DFT results

GGA-PBEsol run on ScInN2 (R-3m), at 8 GPa finished: cell parameter a = 3.213 Å, cell length c = 15.36 Å, density ρ = 6.813 g cm⁻³, average nearest-neighbor distance ⟨d_NN⟩ = 2.236 Å, minimum distance from In to its nearest neighbors = 2.292 Å, longest In bond length in the first coordination shell = 2.292 Å
GGA-PBEsol run on β-cobalt finished: average volume per atom = 10.4 Å3/atom; vs observed: volume = 11.13 Å³/atom (291 K, diffraction)
GGA-PBE run on tetragonal GeO6Zr2 (I4/mmm) finished: formation energy = -2.52 eV atom⁻¹
GGA-PBEsol run on Fe2CoNi (P3m1) finished: cell parameter a = 2.430 Å, cell length c = 7.784 Å, density ρ = 9.565 g cm⁻³, average nearest-neighbor distance ⟨d_NN⟩ = 2.364 Å
GFN1-xTB (tight binding) run on trigonal Mo4S7Se (P3m1), -3% isotropic strain within the (0001) plane (remark: doubtful: it relaxed to a cell whose proportions differ from the given one's by over 8%) finished: average volume per atom = 17.3 Å3/atom
MACE-MPA-0 (machine-learned potential) run on orthorhombic Ga2In2P3Sb (Amm2) finished: compression modulus = 62 GPa
GGA-PBEsol run on monoclinic GeSi3Ti3Zr (Pm), +0.75% isotropic strain within the (010) plane finished: near-Fermi-level density of states (DOS, window half-width ≈ 0.2 eV) = 0.312 states/eV per atom, strain energy per atom = 1.468 meV/atom, mean in-plane stress σ_∥ (positive = tensile) = 1.968 GPa
CHGNet 0.3.0 (machine-learned potential) run on tetragonal C3Si2 (I-4m2), uniaxial [001] strain of +1.2% finished: strain energy per atom = 0.670 meV/atom, applied uniaxial stress (σ > 0 for tension) = 1.870 GPa
PET-OMat-S (machine-learned potential) run on AlN (aluminum nitride), +2.4% isotropic strain within the (11-20) plane finished: average volume per atom = 11.0 Å3/atom; vs observed: unstrained AlN (P63mc): volume = 10.43 Å³/atom (diffraction)
WC run on tetragonal CoSi2 (cobalt disilicide) (I4/mmm) (remark: doubtful: it includes the strain energy of another functional's geometry) finished: formation energy = -0.18 eV atom⁻¹; vs observed: CoSi2 (Fm-3m): formation enthalpy = -24.6 kcal/mol (298 K)
PET-MAD-S 1.6 (machine-learned potential) run on trigonal Al2MoTi (P3m1) finished: lowest ω_opt(Γ) (< 0 if imaginary) = -112.7 cm^-1
PBE+D3(BJ) run on trigonal HfSSe3Zr (P3m1), +0.75% isotropic strain within the (0001) plane finished: strain energy per atom = 1.118 meV/atom, mean in-plane stress σ_∥ (positive = tensile) = 1.048 GPa
SCAN run on TiTaCo6 (P4/mmm) finished: near-Fermi-level density of states (DOS, window half-width ≈ 0.2 eV) = 0.676 states/eV per atom
GGA-PBEsol run on hexagonal Ga3LaPd2 (P6/mmm), +2.4% isotropic strain within the (10-10) plane finished: near-Fermi-level density of states (DOS, window half-width ≈ 0.2 eV) = 0.401 states/eV per atom, strain energy per atom = 13.41 meV/atom, mean in-plane stress σ_∥ (positive = tensile) = 4.719 GPa
r2SCAN meta-GGA run on W2MoSi6 (C222), +1.6% biaxial strain in the (100) plane finished: average volume per atom = 13.7 Å3/atom
SCAN run on monoclinic Ge4SSeTe2 (Pm), (001)-plane biaxial strain: -2.4%, cell clamped out of plane (remark: doubtful: the gap is so narrow that the bands may be crossed or inverted) finished: calculated lowest direct band-gap energy E_dir = 0.573 eV